LiCdInTe$_{2}$Se in Cm
functional: GW (G0W0 from HSE06)
calculated energy gap: 2.36 eV

Rh$_{3}$GaC in Pm$\bar{3}$m
functional: HSE06 hybrid DFT
polycrystalline shear modulus in the Voigt-Reuss-Hill approximation: 88.48 GPa
VRH Young's modulus: 237.5 GPa
elastic constant C$_{11}$: 396.3 GPa
elastic constant C$_{12}$: 177.3 GPa
elastic constant C$_{44}$: 76.71 GPa
ν$_{H}$: 0.342

WTeO$_{6}$ in Cmmm, ε$_{biax}$ = +0.8% in the (100) plane
functional: r2SCAN meta-GGA
remark: doubtful
hole eff. mass (directional harmonic avg.): 1.667 m_e

CeSn in P6$_{3}$/mmc
functional: HSE03
average volume per atom: 32.1 Å³ per atom

Ba6Re2N6O in R-3
functional: HSE06 hybrid DFT
calculated energy gap: 0.00 eV

BST50 (BaSrTi$_{2}$O$_{6}$) in Pmm2
functional: rigid-ion Morse (force field)
remark: doubtful; without LO-TO splitting
highest Γ-point phonon frequency: 714 cm-1

beta-SnS in Cmcm, -2% biaxial strain in the (010) plane
functional: optB88-vdW
remark: doubtful: the gap is so narrow that the bands may be crossed or inverted
calculated direct gap E$_{g}$,dir: 0.625 eV
experiment: unstrained SnS (alpha-SnS, orthorhombic Pnma): smallest direct gap = 1.3 eV (single crystal, 300 K, spectroscopic ellipsometry)

Ba$_{3}$SiI$_{2}$ in Immm
functional: r2SCAN meta-GGA
mean density of states in a window of roughly ±0.2 eV centred on E$_{F}$: 0.144 states/eV per atom